Simulation summary

| compound | space group | case | observed | functional | remark | result |
|---|---|---|---|---|---|---|
| hexagonal PtNi | P63/mmc, hexagonal | - | PtNi (P4/mmm): formation enthalpy = -19 kJ/mol (298 K, calorimetry) | r²SCAN | - | formation energy per atom 0.0 eV atom⁻¹ |
| cubic Ir8Ni15B6 | Fm-3m, cubic | (111) surface plane, slab: large | - | r²SCAN | - | r²SCAN adsorption energy of H2O -0.77 eV |
| monoclinic TlGa3B4O12 | P2/c, monoclinic | - | - | r2SCAN+rVV10 | - | shear modulus 87 GPa; E 228 GPa |
| triclinic Rb2KGaO5 | P-1, triclinic | - | - | r²SCAN | - | calculated E_gap 3.4 eV |
| tetragonal Al2CsSbTe2 | P42/mmc, tetragonal | (001) surface plane | - | r2SCAN+rVV10 | - | ionization potential (semilocal DFT) 1.73 eV; semilocal EA 0.40 eV |
| MoFeSn | F-43m | - | - | r²SCAN | - | net magnetization 0.0 μB per atom |
| orthorhombic ZrAl2O5 | Cmcm, orthorhombic | - | - | r²SCAN | without LO-TO splitting | highest Γ-point phonon frequency 858 cm^-1 |
| tetragonal ordered SiSe0.5S1.5 | P42/nmc, tetragonal | - | - | r2SCAN+rVV10 | - | mean atomic volume 23 Å^3/atom |
| cubic TiZr3O | Pm-3m, cubic | - | - | r²SCAN | - | calculated E_gap 0.0 eV |
| scheelite-type ZrGeO4 | - | v_Ge× center, Ge-rich | - | r²SCAN | - | formation energy E_f 10.0 eV |
| Sb4Te2Se | R-3m | - | - | r2SCAN+rVV10 | - | mean atomic volume 31 Å^3/atom |
| Li2MgO2 | P-3m1 | - | - | r²SCAN | - | formation energy per atom -2.3 eV atom⁻¹ |
| LiLaYTiO5Cl | P4/nmm | - | - | r2SCAN+rVV10 | - | formation energy per atom -3.3 eV atom⁻¹ |
| triclinic V4NbPa3ThSi3O28 | P1, triclinic | element: O, u: V 0 | - | r2SCAN+U with 0 eV on V | - | O vacancy formation energy E_vac at the surface 3.75 eV |
| hexagonal Bi4InZr3Cs | P6/mmm, hexagonal | - | - | r2SCAN+rVV10 | - | bulk elastic modulus 28 GPa |
| MoO2Cl2 | Cmc21 | (100) surface | - | band alignment in G0W0 (on r2SCAN's bands) | - | IP (G0W0) 9.32 eV; E_vac − E_CBM (G0W0, most stable face) 5.22 eV |
| cubic NaSbSe2 | Fd-3m, cubic | - | NaSbSe2 (β, NaCl type, high-temperature modification, Fm-3m): density = 4.68 g/cm³ (directly measured, not X-ray density) | r²SCAN | - | density 4.90 g/cm3; E_compound − E_competing phases 36 meV per atom; cohesive energy per atom 2.89 eV atom⁻¹ |
| tetragonal Bi2O2Te | I4/mmm, tetragonal | - | - | r2SCAN+D4 | - | bulk elastic modulus 82 GPa |
| monoclinic Si6P2S9 | C2, monoclinic | - | - | HSE | - | calculated minimum direct band gap 3.23 eV; density 2.40 g/cm3; E_compound − E_competing phases 89 meV per atom |
| cubic RuV3 | Fm-3m, cubic | (110) surface plane | - | r²SCAN | - | γ_surf 3.0 J/m² |
| triclinic Nb2Ta3O11ClF | P1, triclinic | - | - | r2SCAN+D4 | - | formation energy per atom -2.9 eV atom⁻¹ |
| MnRuIrSi | F-43m | - | - | r²SCAN | - | shear modulus 121 GPa; E 314 GPa |
| Cu3Au-type Ir3Ti | - | - | - | r²SCAN | - | net magnetization 0.0 μB per atom |
| hexagonal SnHgCa | P63mc, hexagonal | (10-12) surface plane | - | r²SCAN | - | γ_surf 0.7 J/m² |
| monoclinic AlRb6Sb3 | P21/m, monoclinic | - | - | r2SCAN+rVV10 | - | net magnetization 0.0 μB per atom |
| hexagonal Pd2BiTe2 | P63/mmc, hexagonal | (0001) surface plane | - | r²SCAN | - | γ_surf 0.1 J/m² |
| triclinic V4AlMg4LiO10 | P-1, triclinic | - | - | r2SCAN+U | - | shear modulus 116 GPa; E 284 GPa |
| cubic Ag2Te | I4132, cubic | - | Ag2Te (P21/c): formation enthalpy = -36 kJ/mol (298.15 K) | r2SCAN+rVV10 | - | formation energy per atom -0.1 eV atom⁻¹ |
| Hf2Zr5N8 | R-3m | (0001) surface | - | r²SCAN | - | WF 5.6 eV |
| rhombohedral CrB2 | R-3m, rhombohedral | - | CrB2 (P6/mmm): shear modulus = 175 GPa (single crystal, 300 K, rectangular parallelepiped resonance), Young's modulus = 540 GPa | r²SCAN | - | shear modulus 224 GPa; E 492 GPa |
| HfVB4 | Immm | - | - | r²SCAN | - | net magnetization 0.1 μB per atom |
| cubic TlLa7 | Fm-3m, cubic | (111) surface plane | - | r²SCAN | - | non-dissociative CH4 adsorption energy with the r2SCAN functional -0.18 eV |